β-acetonitrile (C2H3N) by GW (G₀W₀@HSE06) -> theoretical energy gap 11.2 eV
BaPtGe3 (space group I4mm) by HSE06 -> theoretical energy gap 0.0 eV
BaVO3 (space group No. 164) by HSE06 -> average DOS within approximately ±0.4 eV of the Fermi level 0.204 states/eV per atom
Nb2ZnAl3 (space group No. 166) by r²SCAN -> K_0 154 GPa
Y4Al3N7 (space group No. 160) by r²SCAN -> m_h* (harmonic average over directions) 0.476 mₑ
YPb3 (space group No. 221) by LAK -> mean atomic volume 31 Å³/atom [lab value: volume = 28.05 Å³/atom (diffraction)]
LiZrRhGe (space group No. 216) by GGA-PBEsol -> E_form -0.8 eV atom⁻¹
Mo3Ru3AgAl (space group No. 25) by HSE06 -> mean atomic volume 15 Å³/atom
MnPd3Zn4 (space group No. 123) by MACE-MPA-0 (machine-learned potential) -> c11 116.7 GPa, c12 119.3 GPa, c13 112.5 GPa, c33 135.5 GPa, c44 76.74 GPa
Fe2AuPdNi4 (space group No. 123) by PBEsol+SOC -> magnetic moment per atom 1.1 μ_B/atom
TiAu8 (space group I4/mmm) by MACE-MPA-0 (machine-learned potential) -> E_form -0.1 eV atom⁻¹
V3In (space group P63/mmc) by HSE06 -> theoretical energy gap 0.0 eV [lab value: V3In (phase not stated): band gap = 0 eV (a metal, no gap)]
Mn4GaC2As (space group No. 187), at 4.5 GPa by SCAN -> magnetic moment per atom 1.1 μ_B/atom
Ag6AsPO8 (space group No. 146), (10-10) in-plane biaxial strain of -1.5% by r²SCAN -> average electron effective mass 0.51 mₑ
MnHfSb2 (space group P-3m1) by AM05 (remark: doubtful: it includes the strain energy of another functional's geometry) -> E_form -0.2 eV atom⁻¹
orthorhombic V2O5 (space group No. 59), under +2.25% shear between [010] and [001] by GGA-PBEsol -> strain energy 0.644 meV/atom, shear stress 0.724 GPa